DFT (PBEsol) gives a P_C center (next to 6 Nb) in rhombohedral ZrNb3C4 (space group #166) (site fraction 1/16) a cell parameter a of 3.211 Å, a cell parameter along the c axis of 31.45 Å, a mean distance between the dopant and its 6 nearest neighbours of 2.415 Å and a relative change in mean atomic volume of 2.755 %.
DFT (PBEsol) gives orthorhombic Ca2Cu (space group #62) a cell parameter a of 5.968 Å, a b of 4.126 Å, a cell parameter along the c axis of 14.30 Å, a crystallographic density Dx of 2.711 g/cc, a mean nearest-neighbor separation of 2.807 Å and a minimum interatomic distance of 2.476 Å.
DFT (PBEsol) predicts that Si6Ge5Sn (space group P3m1) has a cell parameter a of 3.980 Å and a cell parameter along the c axis of 19.52 Å.
DFT (PBEsol) gives TaGeSi (space group P3212) a cell parameter a of 4.853 Å, a cell parameter along the c axis of 6.645 Å, a crystallographic density Dx of 10.35 g/cc, a mean nearest-neighbor separation of 2.608 Å and a minimum interatomic distance of 2.598 Å.
r2SCAN meta-GGA predicts that WRuN (space group P4/nmm) has a cell parameter a of 2.815 Å and a cell parameter along the c axis of 8.706 Å.
r2SCAN meta-GGA predicts that Bi substituting for S (site 1 of 5) in Cd3Hg3S5Se (space group P3m1) (6.67% Bi) has a cell parameter a of 4.232 Å, a cell parameter along the c axis of 20.89 Å, a mean distance between the dopant and its 4 nearest neighbours of 2.803 Å and a relative change in mean atomic volume of 2.331 %.
DFT (PBE) gives an Al_Pb center in tetragonal Pb2HfTiO6 (space group #99) (site fraction 1/8) a cell parameter a of 5.700 Å, a cell parameter along the c axis of 4.329 Å, a mean distance between the dopant and its 4 nearest neighbours of 1.827 Å and a relative change in mean atomic volume of 0.208 %.
DFT (PBE) predicts that rhombohedral CaLa2SnO6 (space group #148) has a cell parameter a of 6.011 Å and a cell parameter along the c axis of 14.38 Å.
DFT (PBE) predicts that Bi substituting for Hf in monoclinic HfO2 (space group P21/c) (1 in 8) has a cell parameter a of 5.214 Å, a b of 5.251 Å, a cell parameter along the c axis of 5.417 Å, a mean distance between the dopant and its 7 nearest neighbours of 2.291 Å and a relative change in mean atomic volume of 3.139 %.
DFT (PBEsol) predicts that trigonal PbAs2O6 (space group #162) has a cell parameter a of 4.929 Å, a cell parameter along the c axis of 5.474 Å, a crystallographic density Dx of 6.532 g/cc, a mean nearest-neighbor separation of 1.934 Å and an avg. distance from As to its 6 NNs of 1.859 Å. In the lab, it shows a = 4.87, c = 5.49 Å (PbSb2O6 type) and a density of 6.42 g/cm³ (288 K).
DFT (PBEsol) gives fluorite-type Al2Cu (space group Fm-3m) a cell parameter a of 5.738 Å, a crystallographic density Dx of 4.131 g/cc, a mean nearest-neighbor separation of 2.485 Å and a minimum interatomic distance of 2.485 Å. In the lab, Al2Cu (θ, tetragonal, I4/mcm) shows a density of 4.34 g/cm³.
DFT (PBEsol) predicts that gamma-TiAl (space group P4/mmm) has a cell parameter a of 2.794 Å and a cell parameter along the c axis of 4.041 Å. Measurements on TiAl (tetragonal P4/mmm) find a = 2.831, c = 4.067 Å (phase in multiphase Ta-doped Ti-Al alloy, XRD Rietveld refinement).
rVV10 gives a S_Se center in hexagonal WVSe2Te2 (space group #187) (site fraction 1/8) a cell parameter a of 3.465 Å, a cell parameter along the c axis of 13.63 Å, a mean distance between the dopant and its 3 nearest neighbours of 2.471 Å and a relative change in mean atomic volume of -0.835 %.
DFT (PBE) gives cadmoselite (cadmium selenide) a cell parameter a of 4.387 Å, a cell parameter along the c axis of 7.160 Å, a crystallographic density Dx of 5.325 g/cc, a mean nearest-neighbor separation of 2.685 Å and a minimum interatomic distance of 2.685 Å. As measured, CdSe (P63mc) has a = 4.3 Å (hexagonal, point group 6mm, single crystal) and a density of 5.74 g/cm³ (300 K).
DFT (PBE) predicts that rhombohedral RbO3Cl (space group #160) has a cell parameter a of 6.065 Å, a crystallographic density Dx of 2.865 g/cc, a mean nearest-neighbor separation of 1.820 Å and an avg. distance from Rb to its 9 NNs of 3.132 Å. When it is measured, a = 6.09, c = 8.13 Å (G0_7 type) and the density is 3.19 g/cm³ (given as specific gravity).
PBE+D3(BJ) predicts that monoclinic Sn4S3Se5 (space group #6) has a cell parameter a of 5.944 Å, a b of 3.772 Å, a cell parameter along the c axis of 13.05 Å, a crystallographic density Dx of 5.483 g/cc, a mean nearest-neighbor separation of 2.652 Å and an angle between the a and c axes of the conventional cell of 90.37 degrees.
DFT (PBEsol) predicts that orthorhombic Ru2Si (space group #62) has a cell parameter a of 5.232 Å, a b of 3.992 Å, a cell parameter along the c axis of 7.380 Å, a crystallographic density Dx of 9.920 g/cc, a mean nearest-neighbor separation of 2.436 Å and a minimum interatomic distance of 2.434 Å. As measured, it has a density of 9.749 g/cm³ (X-ray).
DFT (PBEsol) gives monoclinic Zn3Ta2O8 (space group #15) a cell parameter a of 8.865 Å, a b of 8.425 Å and a cell parameter along the c axis of 9.510 Å. As measured, Zn3Ta2O8 (C2/c) has a = 9.499, b = 8.411, c = 8.881 Å (single crystal, single-crystal X-ray diffraction, on the paper's own axes).
DFT (PBEsol) predicts that rhombohedral K4ZnAs2 (space group #166) has a cell parameter a of 5.668 Å and a cell parameter along the c axis of 26.65 Å. Experiment gives it a = 5.753, c = 26.866 Å (293 K, diffraction).
DFT (PBEsol) gives pyrite-type palladium diselenide a cell parameter a of 6.152 Å.
DFT (PBEsol) gives tetragonal tantalum tetratelluride (space group #124) a cell parameter a of 6.487 Å, a cell parameter along the c axis of 6.776 Å, a crystallographic density Dx of 8.051 g/cc, a mean nearest-neighbor separation of 2.862 Å and a minimum interatomic distance of 2.862 Å. Experimentally, it has a = 6.515, c = 6.811 Å (X-ray diffraction).
DFT (PBEsol) predicts that cubic silica (space group #227) has a cell parameter a of 7.436 Å, a crystallographic density Dx of 1.941 g/cc, a mean nearest-neighbor separation of 1.610 Å and an avg. distance from Si to its 4 NNs of 1.610 Å. In experiments on it, a = 7.16 Å (α-cristobalite (cubic), high-temperature cubic form) and the density is 2.2 g/cm³ (β-cristobalite, high-temperature form).
DFT (PBE) gives monoclinic Sn2GeSi3N8 (space group #5) a cell parameter a of 9.721 Å, a b of 6.924 Å and a cell parameter along the c axis of 6.826 Å.
DFT-LDA predicts that a P_S center (next to 2 Cd, 1 Co and 1 Sb) in monoclinic CoCdSb2S2 (space group #6) (site fraction 1/8) has a cell parameter a of 5.147 Å, a b of 3.725 Å, a cell parameter along the c axis of 6.203 Å, a mean distance between the dopant and its 4 nearest neighbours of 2.440 Å and a relative change in mean atomic volume of -0.147 %.